DFT results

bcc Fe in Im-3m; PBE; volume: 11.5 Å³/atom; vs experiment: volume = 11.70 Å³/atom (8 K, diffraction)
Li2TiMoO6 in R3, -1.5% biaxial strain in the (11-20) plane; PBE; volume: 10.2 Å³/atom
CdS in P3m1, #156, +3% (0001) biaxial strain; r²SCAN; volume: 26.3 Å³/atom; vs experiment: unstrained CdS (F-43m): volume = 24.81 Å³/atom (diffraction)
K4SnS4 in P-43m, #215, +1.5% (001) biaxial strain; PBE; volume: 32.3 Å³/atom
Ba2ZrPbO6 in Fm-3m, -1.5% biaxial strain in the (111) plane; PBEsol; volume: 14.8 Å³/atom
Co2FeSi in Fm-3m, #225; SevenNet-l3i5 (machine-learned potential); volume: 11.1 Å³/atom
BaSrO2 in R-3m, #166, -3.6% (11-20) biaxial strain; PBEsol; volume: 18.1 Å³/atom
Ba2MnMoO6 in P4/mmm; PBEsol; volume: 12.7 Å³/atom; vs experiment: Ba2MnMoO6 (Fm-3m): volume = 13.62 Å³/atom (diffraction)